Hg2MgO3 (Cmc21) by DFT-PBEsol => atomic volume 15 A^3/atom
Mg6Rh2Pd (P-3m1) by DFT-PBEsol => atomic volume 17 A^3/atom
KLaS2 (R-3m) by DFT-PBEsol => atomic volume 28 A^3/atom; vs expt.: volume 28.79 Å³/atom (300 K, diffraction)
Zr5W (P-1) by PET-OMat-S (machine-learned potential) => atomic volume 22 A^3/atom
Zr4NbGa3 (I4/mcm) by PET-OMat-S (machine-learned potential) => atomic volume 19 A^3/atom
Ca4Pb6As6O24BrCl (P-3) by DFT (LDA) => atomic volume 15 A^3/atom
Pb5CdS6 (C2/m) by DFT-r2SCAN => atomic volume 26 A^3/atom
Cd4ZnSeTe4 (I-4m2) by PET-MAD-S 1.6+D3(BJ) (machine-learned potential) => atomic volume 32 A^3/atom
V2SeS3N6Cl4 (P1) by HSE06+D3 => atomic volume 20 A^3/atom
Cu3SbTe4 (I-42m) by PET-OMAD-S (machine-learned potential) => atomic volume 27 A^3/atom
orthorhombic CaVO3 (Pnma) by DFT-PBEsol => atomic volume 10 A^3/atom
CaSnS2 (P4/mmm) by vdW-DF2 => atomic volume 26 A^3/atom
SrAuAs (I41md) by PET-OMAD-S (machine-learned potential) => atomic volume 24 A^3/atom
TaNb2W2Mo (Cmmm) by DFT-PBEsol => atomic volume 16 A^3/atom
Sr3Au2Sn2 (C2/m) by DFT-r2SCAN => atomic volume 31 A^3/atom
MgSiPAs (Cc) by DFT-r2SCAN => atomic volume 22 A^3/atom